DFT results

## GeS$_2$ [P4$_2$/nmc]
hybrid DFT (HSE06) results
calculated band gap: 2.27 eV
expt.: GeS2 (phase not stated): band gap 3.4 eV

## Al3CrO6 [R3]
hybrid DFT (HSE06) results
calculated band gap: 5.63 eV

## MnNiSi$_4$ [P4/mmm]
DFT (r2SCAN) results
calculated band gap: 0.00 eV

## TlCuCd$_2$Sb$_2$Se$_4$S$_2$ [I-42m]
hybrid DFT (HSE06) results
calculated band gap: 1.81 eV

## Ag2ZnSnTe2S2 [Fmm2]
HSEsol results
calculated band gap: 0.20 eV

## RbHfON [Pbca]
hybrid DFT (HSE06) results
calculated band gap: 2.97 eV

## Ge2SeS [Pmc21]
hybrid DFT (HSE06) results
calculated band gap: 1.55 eV
expt.: Ge2SeS (alloy, Pnma): band gap 1.38 eV (polarised absorption and photoreflectance)

## TlAlO2 [R32]
r2SCAN+rVV10 results
calculated band gap: 2.87 eV

## PdSeS [Cc]
r2SCAN+rVV10 results
calculated band gap: 0.34 eV
expt.: PdSeS (alloy, Pbca): band gap 0.65 eV

## RbSn$_3$Sb$_3$ [Cmc2$_1$]
hybrid DFT (HSE06) results
calculated band gap: 1.04 eV

## Zn$_{10}$GeSi$_8$As$_{16}$Te$_4$ [I-4]
r2SCANh results
calculated band gap: 1.79 eV

## CaLu$_2$Mg$_2$Ti$_3$O$_{12}$ [I4$_1$/acd]
hybrid DFT (HSE06) results
calculated band gap: 5.13 eV